[r2SCAN+D3(BJ)] Be4I5Br3 in P1: average volume per atom = 32.0 Å3/atom
[CHGNet 0.3.0 (machine-learned potential)] Sc2O3 in R3m, under uniaxial strain of -1.2% in the [11-20] direction: average volume per atom = 12.5 Å3/atom; vs lab value: unstrained Sc2O3 (Ia-3): volume = 11.80 Å³/atom (diffraction)
[SevenNet-0 (machine-learned potential)] ZnMg3Si2O8 in R-3m: average volume per atom = 9.8 Å3/atom
[BLYP+D3] Sn2BrI3 in P3m1: average volume per atom = 41.6 Å3/atom
[GGA-PBEsol] Zn3As2S2Cl8 in C2/m: average volume per atom = 26.9 Å3/atom
[SevenNet-l3i5 (machine-learned potential)] 2H-SiC, under uniaxial strain of -1% in the [11-20] direction: average volume per atom = 10.4 Å3/atom; vs lab value: unstrained SiC (P63mc): volume = 10.34 Å³/atom (diffraction)
[DFT-LDA] TiCs2F6 in P-3m1: average volume per atom = 16.7 Å3/atom; vs lab value: volume = 18.59 Å³/atom (295 K, diffraction)
[GGA-PBE] Zr5SrBa4O15 in Cmmm, +2.25% biaxial strain parallel to (001): average volume per atom = 15.5 Å3/atom